DFT results

Cu2AgPS4 in No. 121; WC; bulk modulus 84 GPa
C12H14N4O6Zn in P-1; DFT-r2SCAN; mean electron mass 1.77 m_e
SrCaSTe in No. 160; PET-MAD-S 1.6+D3(BJ) (machine-learned potential); energy of formation -2.26 eV/atom
MgAu2Ga in Fm-3m; MS1; volume 16.5 Å³/atom; vs lab value: MgAu2Ga (P63/mmc): volume 17.91 Å³/atom (297 K, diffraction)
Pd5VSi in No. 123; LDA (VWN); net moment 0.19 μB/atom
beta-tin(II) selenide in No. 63, -1.5% biaxial strain in the (001) plane; AK13; hole mass (harmonic mean over directions) 0.150 m_e; vs lab value: unstrained SnSe (Pnma): hole mass 0.35 m_e (photoemission)
La4GeAsTe2 in No. 10; DFT-PBEsol; energy of formation -1.46 eV/atom
Mn2KBr7 in No. 65; DFT (LDA) (remark: not the ground state); largest spin moment on one atom 3.816 μB
Tl2SeCl4Br2 in No. 139, -3% biaxial strain in the (001) plane; DFT-r2SCAN; hole mass (harmonic mean over directions) 1.087 m_e; energy relative to the unstrained cell 5.985 meV/atom; mean in-plane stress, positive in tension -1.136 GPa
AlScMgTe4 in No. 82, +0.5% uniaxial strain along [110]; GLLB-SC (remark: doubtful); hole mass (harmonic mean over directions) 1.035 m_e
Co3Ti5 in No. 123, at 12 GPa; MS1; net moment 0.25 μB/atom
NiFe3 in No. 223; PET-OMat-S (machine-learned potential); energy of formation 0.05 eV/atom
zinc-blende ZnS in F-43m; PBEsol+D3(BJ); energy of formation -0.88 eV/atom; vs lab value: formation enthalpy -202.92 kJ/mol (sphalerite, 298.15 K)
AuS2Br in C2221; PET-OMat-S+D3(BJ) (machine-learned potential); bulk modulus 18 GPa
Ni3Au in P63/mmc; AM05; energy of formation 0.09 eV/atom
C12H12Br2Cl2CuN2 in No. 2; BEEF-vdW; net moment 0.03 μB/atom